Computed values

## monoclinic Ga<sub>6</sub>SbPTe<sub>4</sub> (C2/m)
PBEsol results
formation enthalpy: -0.15 eV/atom

## rhombohedral Ni<sub>3</sub>WO<sub>6</sub> (nickel tungsten oxide) (R3)
PBEsol results
magnetic moment: 0.20 μB per atom

## hexagonal WZrSe<sub>4</sub> (tungsten zirconium selenide) (P-6m2)
r2SCAN results
remark: doubtful
DOS within ~0.2 eV of E<sub>F</sub>: 0.161 states/eV per atom

## tetragonal copper monoselenide (P4/nmm), +2.4% isotropic strain within the (001) plane
PBE+D3(BJ) results
softest optical mode frequency at q = 0 (negative if unstable): 97.23 cm⁻¹

## beta-GaS (P63/mmc), -1.5% uniaxial strain along [1-100]
PBE+D3(BJ) results
remark: without LO-TO splitting
highest Γ-point phonon frequency: 363 cm⁻¹
observed: unstrained GaS (layered hexagonal, P63/mmc): highest zone-centre phonon = 359 cm⁻¹ (Raman spectroscopy)

## In3P2As (P3m1)
MACE-MPA-0 (machine-learned potential) results
C44: 22.01 GPa
ν<sub>VRH</sub>: 0.322
empirical-model Hv: 3.850 GPa
polycrystalline longitudinal sound velocity: 4.487 km s⁻¹
S-wave velocity of the polycrystalline material: 2.300 km s⁻¹
θ<sub>D</sub>^el: 253.7 K

## rhombohedral ordered Pb<sub>3</sub>P<sub>0.5</sub>As<sub>1.5</sub> (R-3m)
PBEsol results
cell volume per atom: 32.2 Å3/atom

## orthorhombic DyMnZn<sub>3</sub> intermetallic (Cmcm)
PBE results
a-axis length: 5.758 Å
lattice parameter b: 11.11 Å
c: 5.762 Å